DFT results

According to r2SCAN+rVV10, Y2NiPdSn (space group Imm2, orthorhombic) has a density of states within about 0.2 eV of the Fermi energy of 0.552 states/eV per atom.
At the DFT-PBEsol level, ordered Ti0.5Zr0.5O2 (space group C2/m, monoclinic) shows a theoretical VBM–CBM gap of 3.1 eV. As measured, Ti0.5Zr0.5O2 (alloy, Pbcn) has a band gap of 3.65 eV (diffuse reflectance at room temperature).
According to DFT-PBEsol, GeSiO3 (space group Pm-3m) has a volume per atom of 9 A^3/atom.
According to DFT-r2SCAN, MnNiGe (space group P63/mmc) (spins 90° spiral) has a highest spin moment of any atom of 3.757 Bohr magnetons.
According to DFT-r2SCAN, AlGaS2Te (space group Pmm2, orthorhombic) (+1.5% shear strain between [100] and [001]) has a direction-averaged hole mass mh (harmonic mean) of 1.937 m_0, an elastic strain energy of 0.431 meV per atom and a shear stress τ of 0.362 GPa.
At the SevenNet-0 (machine-learned potential) level, Sc2PSbO8 (space group Cmmm, orthorhombic) shows a wavenumber of the lowest-lying optical phonon at the Brillouin zone centre (negative if imaginary) of 122.9 cm-1.
According to DFT-PBEsol, NbZrInC (space group P-3m1, trigonal) has a bulk modulus B of 150 GPa.
According to PBEsol+DMFT, Ru2NiAl2 (space group I4mm) (+2.4% uniaxial strain along [001]) has a max. long-lived d moment (PM state) of 0.297 Bohr magnetons, a highest instantaneous on-site magnetic moment of the d electrons of 1.512 Bohr magnetons and a quasiparticle mass enhancement of 1.373.
According to EAM (force field), TaAu2 (space group Immm, orthorhombic) (remark: doubtful: it relaxed to a cell whose proportions differ from the given one's by over 8%) has a wavenumber of the lowest-lying optical phonon at the Brillouin zone centre (negative if imaginary) of 40.65 cm-1.
At the DFT-r2SCAN level, InGa4AlSb6 (space group Pmm2) shows an onset of the high-absorption region (α ≥ 10/μm) of 1.619 eV, a power reflection coefficient at 589 nm of 42.79 %, a refractive index n (λ = 589 nm) of 4.390, an imaginary refractive index (589 nm) of 1.282, a refractive index n (λ = 193 nm) of 0.796 and an imaginary refractive index (193 nm) of 2.314.
At the v2-sregTM level, NiSb2O6 (space group Cmmm, orthorhombic) shows a magnetic moment of 0.2 μB per atom.
At the DFT-PBEsol level, V2CrIr9 (space group P4/mmm) (remark: without LO-TO splitting) shows a highest optical phonon frequency at Γ of 270 cm-1.
At the r2SCAN+SOC level, Hf2NbGe2 (space group P4/mbm, tetragonal) shows an E_f of -0.7 eV/atom.
According to HSE06+D3, TiSn2S3Se3 (space group R3, rhombohedral) (-2% uniaxial strain along [11-20]) has a volume per atom of 24 A^3/atom.
At the DFT-r2SCAN level, CrIr3Ru2 (space group Amm2, orthorhombic) (-1.5% uniaxial strain along [010]) shows a volume per atom of 13 A^3/atom.
At the MACE-MPA-0 (machine-learned potential) level, YCo5 (space group P6/mmm) shows a volume per atom of 14 A^3/atom. Measurements on YCo5 (P6/mmm) find a volume of 13.88 Å³/atom (diffraction).
At the HSE06+D3(BJ) level, AsSe2 (space group R-3m, rhombohedral) shows a volume per atom of 22 A^3/atom.
According to PET-MAD-S 1.6 (machine-learned potential), ZrNbMo2Si2 (space group Pmn21, orthorhombic) has a volume per atom of 16 A^3/atom.
According to DFT-r2SCAN, an atomically thin sheet of Sn2GeSe6 has a theoretical smallest direct gap of 0.686 eV.
At the DFT-HSE06 level, AgBC4PN3 (space group R3m, rhombohedral) shows a theoretical smallest direct gap of 5.216 eV.
According to DFT (LDA), C2H9N4O4Sb (space group Cc, monoclinic) has a theoretical smallest direct gap of 3.519 eV.
According to HSE06+D3, delta-GaSe (space group P63mc, hexagonal) has a theoretical VBM–CBM gap of 1.9 eV. In experiments on GaSe (P63mc), the band gap is 3.5 eV (film, 1 layer, 77 K, scanning tunnelling spectroscopy).
According to r2SCAN+rVV10, SnSi4C (space group P3m1, trigonal) (-1% biaxial strain in the (0001) plane) has a (0001) out-of-plane strain of 0.398 %.
According to MS0, Ti3Nb3Pd2 (space group R32) has a density of states within about 0.2 eV of the Fermi energy of 0.712 states/eV per atom.
According to MACE-MPA-0 (machine-learned potential), Nb2VCr (space group P4/mmm, tetragonal) (remark: without LO-TO splitting) has a highest optical phonon frequency at Γ of 241 cm-1.
According to DFT-PBEsol, AgAuZnSiS4 (space group I-4, tetragonal) (+2% biaxial strain in the (001) plane) has a volume per atom of 20 A^3/atom.
According to DFT-r2SCAN, Y2Pt3PdGa2 (space group P3m1, trigonal) has a density of states within about 0.2 eV of the Fermi energy of 0.488 states/eV per atom, an arithmetic mean of the Voigt and Reuss shear moduli of 45.13 GPa, a Hill-averaged Young's modulus of 121.7 GPa, an elastic constant C11 of 203.7 GPa, an elastic constant C12 of 129.1 GPa and an elastic constant C13 of 91.22 GPa.
At the DFT-HSE06 level, TaTi5C4 (space group P3m1, trigonal) shows a magnetic moment of 0.1 μB per atom.
At the MACE-MPA-0 (machine-learned potential) level, Mg2Al2O5 (space group P63/mmc, hexagonal) shows a wavenumber of the lowest-lying optical phonon at the Brillouin zone centre (negative if imaginary) of 55.93 cm-1.
At the r2SCAN50 level, K2MnGeF6 (space group R-3) (spins parallel) shows a highest spin moment of any atom of 4.688 Bohr magnetons.
At the GAM level, Cu4Zn2SiGeSe6Te2 (space group Pm, monoclinic) shows a volume per atom of 25 A^3/atom.
At the DFT-PBEsol level, KInAs (space group C2/m) (on the lattice of RbInAs) (remark: doubtful: the gap is so narrow that the bands may be inverted) shows a direction-averaged hole mass mh (harmonic mean) of 0.644 m_0.